First-principles data

Ti6Si2C [P4/mmm, #123] by r²SCAN => theoretical density 4.477 g/cc, mean nearest-neighbour distance 2.372 Å, a-axis lattice constant 4.122 Å, c 7.758 Å, average nearest-neighbor distance at the 12-coordinate Si site 2.859 Å
Li2GeF6 [P-31m, #162] by optB86b-vdW => cell volume per atom 10.0 Å³/atom; vs measured: Li2GeF6 (P321): volume = 10.48 Å³/atom (diffraction)